formula, symmetry, system, experimental value, functional, remark, result
Mn18VO20, P-42m, -, -, r2SCAN+U, -, volume 13.5 Å³/atom
rubidium monofluorophosphate (Rb2PO3F), Pnma, -, -, DFT-r2SCAN, -, magnetic moment 0.00 μB/atom
Ba-Au-Bi compound Ba2AuBi, Cmcm, -, -, DFT-r2SCAN, -, formation energy -0.91 eV/atom
RbPSe3, P3_121, -, -, HSEsol, -, theoretical least direct gap 2.22 eV; density 3.89 g/cm³; energy above competing phases -14 meV/atom
demartinite (potassium fluorosilicate), -, -, -, "G0W0@r2SCAN (without spin-orbit coupling, for such light atoms)", -, theoretical least direct gap by G0W0 with spin-orbit coupling 12.76 eV; theoretical excess of the least direct gap over the band gap by G0W0 with spin-orbit coupling 0.00 eV
oxygen (O), Cmcm, spin polarization neglected, -, r2SCAN+D4, -, volume 11.8 Å³/atom
calcium diantimonide (CaSb2), P2_1/m, -, -, r2SCAN+rVV10, -, density 5.47 g/cm³; energy above competing phases -4 meV/atom; cohesive energy 3.33 eV/atom; states at Fermi level 0.20 per eV per atom
Sr13Ni8O16(PO4)8, C2/m, -, -, r2SCAN+U, -, formation energy -2.50 eV/atom
BaICl, P4/nmm, -, -, G0W0@r2SCAN (with r2SCAN's spin-orbit coupling added), -, theoretical least direct gap by G0W0 with spin-orbit coupling 5.61 eV; theoretical excess of the least direct gap over the band gap by G0W0 with spin-orbit coupling 0.00 eV
Zr2Ni3Si4, Cmce, -, -, DFT-r2SCAN, -, density 6.42 g/cm³; energy above competing phases 6 meV/atom; cohesive energy 5.70 eV/atom; states at Fermi level 0.35 per eV per atom
CaEu4N3, R-3m, -, -, r2SCAN+U, -, energy of the trivalent state above the divalent one 0.19 eV per ion; shrinkage in volume from the divalent to the trivalent state 9.5 %
magnesium cobalt chloride MgCo2Cl6, Pnnm, -, -, a test of r2SCAN+U+rVV10's magnetic order (no splitting calculated), -, mean altermagnetic splitting in HSE06 0.000 eV
strontium thorium hafnium oxide Sr2ThHfO6, P2_1/c, -, -, DFT-r2SCAN, -, formation energy -3.62 eV/atom
praseodymium platinum silicide PrPt3Si, P4mm, -, -, DFT-PBE, -, volume 18.8 Å³/atom
K2CaOsO6, Fm-3m, -, -, DFT-PBE, -, formation energy -1.74 eV/atom
potassium bismuth fluoride KBiF4, P2_1, -, -, DFT-r2SCAN, -, magnetic moment 0.00 μB/atom
potassium cobalt oxide KCo4O8, I4/m, -, -, DFT-r2SCAN, -, density 5.32 g/cm³; energy above competing phases -46 meV/atom; cohesive energy 4.63 eV/atom; states at Fermi level 0.17 per eV per atom
Tl4BaSBr4, I4/m, -, -, DD-r2SCANH with spin-orbit coupling, -, theoretical band gap 3.53 eV
cesium thallium mercury selenide CsTlHgSe2, Pmc2_1, -, -, r2SCAN+rVV10, -, theoretical least direct gap 1.02 eV
Sc-Mg-Ga compound ScMgGa, F-43m, -, -, DFT-r2SCAN, -, magnetic moment 0.00 μB/atom
Zr2CO2, R-3m, -, -, r2SCAN+rVV10, -, volume 13.6 Å³/atom
gallium chromium selenide GaCrSe2, R-3m, -, -, r2SCAN+rVV10, the magnetic order is undecided, largest atomic moment 3.22 μB; magnetisation 0.00 T; size of the spin polarisation at Fermi level 0.0 %; lead of parallel spins over the best other order -2 meV per magnetic atom
rubidium manganese hydride Rb3MnH5, I4/mcm, -, -, DFT-r2SCAN, -, density 2.79 g/cm³; energy above competing phases -23 meV/atom; cohesive energy 2.14 eV/atom
lithium europium germanide Li2EuGe, Pmmn, -, -, DFT-r2SCAN, -, formation energy -0.49 eV/atom
aluminum arsenite (AlAsO3), Pnma, -, -, r2SCAN+D4, -, density 5.10 g/cm³; energy above competing phases 227 meV/atom
potassium niobium vanadium oxide K11Nb11V6O48, P-3m1, -, -, r2SCAN+rVV10, -, density 3.88 g/cm³; cohesive energy 6.02 eV/atom
Cd2AsCl, P-4m2, -, -, DFT-HSE06, -, theoretical least direct gap 1.49 eV
Pd-Ga compound Pd3Ga, Pm-3m, -, -, DFT-PBE, -, density 10.70 g/cm³; energy above competing phases 49 meV/atom; cohesive energy 3.89 eV/atom; states at Fermi level 0.95 per eV per atom
Cu2MnO4, Imma, -, -, r2SCAN+U, -, density 5.79 g/cm³; energy above competing phases 16 meV/atom; states at Fermi level 0.15 per eV per atom
Si3I6Cl2, C2, -, -, rev-vdW-DF2, -, formation energy -0.35 eV/atom
C2N2Se, Cmcm, -, C2N2Se (Pbca): volume 20.38 Å³/atom (diffraction), r2SCAN+D4, -, volume 20.2 Å³/atom
manganese platinum boride Mn3PtB2, Amm2, -, -, DFT-r2SCAN, -, theoretical band gap 0.00 eV